DFT results

Formula, Space group, System, Functional, Remark, Result, experimental value
Hf2ZrNiSi4, Pmm2, -, PET-OMat-S (machine-learned potential), -, frequency of the lowest Γ-point optical mode (negative values denote imaginary frequencies) 25.38 cm^-1, -
trigonal Nb3TiS4Se4, P3m1, -, optB88-vdW, doubtful: it includes the strain energy of another functional's geometry, ΔHf -1.13 eV/atom, -
HfCuGa2, Cmcm, -, GAM, -, N(E) within ~0.2 eV of EF 0.527 states/eV per atom, -
hexagonal FeNi3, P63/mmc, -, PET-OMat-S (machine-learned potential), -, bulk elastic modulus 177 GPa, -
tetragonal AlNi2Cd, P4/mmm, -, DFT (PBEsol), -, elastic Debye temperature θD 376.3 K, -
tetragonal Pb4HgS3Se2, I4/mmm, -, HSE06 hybrid DFT, -, calculated minimum direct band gap 1.372 eV, -
CoInAl2, Cmcm, -, r2SCAN-L, -, calculated band gap 0.00 eV, -
CrWN2, Cm, -, DFT (PBEsol), -, volume per atom 9.3 Å^3/atom, -
CaAl2S4, I422, -, MS2, -, calculated band gap 4.07 eV, "CaAl2S4 (Fddd): band gap = 4.83 eV (single crystal, 13 K, optical absorption)"
MgCd3Zn2S6, P3m1, -1% biaxial strain in the (11-20) plane, revM06, -, calculated minimum direct band gap 3.950 eV, -
tetragonal Pb3PdBa, I4mm, -, vdW-DF-C09, -, ΔHf -0.49 eV/atom, -
hexagonal Ni5Ti, P63/mmc, -, TM, doubtful: it includes the strain energy of another functional's geometry, ΔE relative to Cmmm 116.1 meV per atom, -
orthorhombic ZrCu2Cs2Te4, C222, -2.25% biaxial strain parallel to (001), revM11, -, calculated minimum direct band gap 6.796 eV, -
CdI2-type TiTe2, -, -, r2SCAN+D3(BJ), -, ΔHf -0.83 eV/atom, formation enthalpy = -50.9 kcal/mol
CuInSe2, R-3m, -1.5% biaxial strain in the (0001) plane, HISS, -, strain energy per atom 4.271 meV per atom; mean in-plane stress σ∥ (positive = tensile) -2.259 GPa, -
ScGeBiTe4, -, "ultrathin sheet, strained +1.5% along both in-plane axes", vdW-DF2, doubtful, E_vac − E_VBM 6.21 eV, -